Calculated properties

We ran hybrid DFT (HSE06) on CsInVCl6 (space group P312) (moments alternating up-down-up-down) and found that its magnetic moment per atom is 0.0 μB per atom.

When V10Ru (space group C2/m) is calculated with DFT (r2SCAN), the computed bandgap is 0.0 eV.

We ran hybrid DFT (HSE06) on CsMg2Cd2As3 (space group Pmmm) and found that its computed bandgap is 1.3 eV.

We ran rev-vdW-DF2 on PtAgRu6 (space group P4/mmm) (remark: doubtful: it includes the strain energy of another functional's geometry) and found that its formation energy is 0.3 eV per atom.

We ran DFT (PBEsol) on BiNbO4 (space group C2/c) ((010) biaxial strain, ε = +1.5%) and found that its cell volume per atom is 13 Å3/atom. When unstrained BiNbO4 (P-1) is measured, the volume is 13.55 Å³/atom (diffraction).

We ran DFT (PBEsol) on Co2AlPb2 (space group P-3m1) and found that its DOS within ~0.2 eV of E_F is 0.941 states/eV per atom, its Voigt–Reuss–Hill shear modulus is 21.55 GPa, its VRH-averaged elastic modulus E is 57.86 GPa, its C11 is 141.5 GPa, its C12 is 61.25 GPa and its C13 is 37.33 GPa.

When Sb2Se2Te (space group R-3m) (-2% strain applied along the [0001] axis) is calculated with rVV10 (remark: doubtful: the gap is so narrow that the bands may be crossed or inverted), the computed E_g^dir is 0.076 eV.

We ran HSE06+D3(BJ) on C10H6Tl2F4N4 (space group C2/m) (at 2 GPa) and found that its cell volume per atom is 11 Å3/atom.

When stannite Cu2CdGeSe4 (space group I-42m) is calculated with DFT (r2SCAN), the unit-cell parameter a is 5.777 angstrom, the cell length c is 11.09 angstrom, the D_calc is 5.638 g/cm^3, the mean nearest-neighbor separation is 2.440 angstrom, the shortest Cu–X distance (X in the first shell) is 2.411 angstrom and the longest Cu bond length in the first coordination shell is 2.411 angstrom. Experiment gives it a = 5.748, c = 11.053 Å (α, stannite type) and a density of 5.707 g/cm³ (stannite, 300 K, X-ray).

When zinc-blende GaN (space group F-43m) (-2.4% strain applied along the [110] axis) is calculated with MACE-MPA-0 (machine-learned potential), the cell volume per atom is 12 Å3/atom. Measurements on unstrained GaN (P63mc) find a volume of 11.52 Å³/atom (diffraction).

We ran hybrid DFT (HSE06) on CaSn4Se5 (space group R-3m) and found that its computed E_g^dir is 0.248 eV.

We ran PET-OMat-S (machine-learned potential) on Ta3Cr2 (space group I4/mmm) ((001) biaxial strain, ε = +1.2%) and found that its energy relative to the unstrained structure is 4.740 meV per atom and its mean in-plane normal stress in the tension-positive convention is 3.999 GPa.

We ran HLE17 on PdCrSe4 (space group P2/m) and found that its DOS within ~0.2 eV of E_F is 0.399 states/eV per atom, its degree of spin polarisation around E_F is 28.91 % and its largest single-site spin moment (m_max) is 3.376 μ_B.

We ran DFT (PBEsol) on orthorhombic BaSi2 (space group Pnma) ((010) biaxial strain, ε = +1.5%) and found that its electron effective mass is 0.35 m₀.

When Mg3Y3PtCuAl (space group P-6) is calculated with MACE-MPA-0 (machine-learned potential), the lowest zone-center optical phonon frequency (negative if imaginary) is 79.03 cm^-1.

When C28H24N2O4S4 (space group P-1) (at 1.5 GPa) is calculated with rVV10 (remark: doubtful: the cell isn't fully relaxed), the electron effective mass is 1.74 m₀.